Crystal, Symmetry, Case, Functional, V/N [Å³/atom], observed
TiVP4O14, P1, -, PET-OMat-S (machine-learned potential), 13, -
tin(IV) oxide, #154, -, DFT-PBE, 18, SnO2 (P42/mnm): volume = 11.91 Å³/atom (diffraction)
Mg2TiGeO6, R3, +1% biaxial strain in the (0001) plane, rigid-ion Morse (force field), 10, -
TiZrBa2O6, #123, -, SevenNet-0 (machine-learned potential), 14, -
orthorhombic lithium copper vanadate, -, -4.5% (010) biaxial strain, MACE-MPA-0 (machine-learned potential), 10, unstrained LiCuVO4 (Imma): volume = 10.26 Å³/atom (diffraction)
BiTiSc2O6, #146, +0.8% (11-20) biaxial strain, MACE-MPA-0 (machine-learned potential), 13, -
LuCs3Br6, #225, -, DFT (r2SCAN), 46, -
PbGe3Si2N8, C2, -, DFT-PBEsol, 12, -